Computed values

With v2-sregTM, we obtain for rocksalt vanadium mononitride a density of states N(E) averaged over approximately E_F ± 0.4 eV of 0.860 states/eV per atom.
With hybrid DFT (HSE06), we obtain for NbZn2Tl in P4/mmm a density of states N(E) averaged over approximately E_F ± 0.4 eV of 0.191 states/eV per atom.
With hybrid DFT (HSE06), we obtain for Al2Pt2Rh in No. 65 a density of states N(E) averaged over approximately E_F ± 0.4 eV of 0.179 states/eV per atom.
With DFT (r2SCAN), we obtain for Fe2CoGa in F-43m a density of states N(E) averaged over approximately E_F ± 0.4 eV of 0.768 states/eV per atom, a spin polarization near E_F of -54.90 % and a largest atomic spin magnetic moment of 2.737 Bohr magnetons.
With DFT (LDA), we obtain for AgAuIn6La2 in No. 99 (superlattice, 2/2 stacking) (remark: doubtful: differences from other cells or methods may come from unequal k-meshes, smearings or other settings) a density of states N(E) averaged over approximately E_F ± 0.4 eV of 0.374 states/eV per atom.
Calculations on HfIrTi in No. 74 with DFT (r2SCAN) yield a density of states N(E) averaged over approximately E_F ± 0.4 eV of 0.666 states/eV per atom.
Calculations on AlPd in No. 62 with SOGGA11 yield a density of states N(E) averaged over approximately E_F ± 0.4 eV of 0.266 states/eV per atom.
Calculations on Co2Hf4NiPd in No. 25 (superlattice, 1/1 stacking) with hybrid DFT (HSE06) yield a density of states N(E) averaged over approximately E_F ± 0.4 eV of 0.498 states/eV per atom.
With SCAN, we obtain for AlCo2Fe in No. 225 a density of states N(E) averaged over approximately E_F ± 0.4 eV of 0.317 states/eV per atom, a spin polarization near E_F of 26.37 % and a largest atomic spin magnetic moment of 2.872 Bohr magnetons. Measurements on CoFe0.5Al0.5 (Pm-3m) find an ordered moment of 2.68 μB (film, 10 nm, for Fe, 300 K, XMCD sum rules).
Calculations on PdPtNi6 in P-6m2 (1 + 1 superlattice) with DFT (r2SCAN) yield a density of states N(E) averaged over approximately E_F ± 0.4 eV of 1.173 states/eV per atom, a spin polarization near E_F of -75.26 % and a largest atomic spin magnetic moment of 0.851 Bohr magnetons.
With DFT (LDA), we obtain for ordered Ta0.5Nb0.5Mo3 in No. 123 (superlattice, 2/2 stacking) a density of states N(E) averaged over approximately E_F ± 0.4 eV of 0.542 states/eV per atom.
With DFT (r2SCAN), we obtain for Cu4NiAg in Amm2 a density of states N(E) averaged over approximately E_F ± 0.4 eV of 0.420 states/eV per atom.
Calculations on HgIn4S2Se in No. 10 with DFT-PBEsol yield a density of states N(E) averaged over approximately E_F ± 0.4 eV of 0.364 states/eV per atom.
With LDA+SOC, we obtain for AuSn2 in Fm-3m a density of states N(E) averaged over approximately E_F ± 0.4 eV of 0.480 states/eV per atom.
With DFT (LDA), we obtain for BPt2 in No. 194 a density of states N(E) averaged over approximately E_F ± 0.4 eV of 0.527 states/eV per atom.
Calculations on NiPtTi4 in No. 129 (superlattice, 2/2 stacking) with EV93 yield a density of states N(E) averaged over approximately E_F ± 0.4 eV of 0.813 states/eV per atom.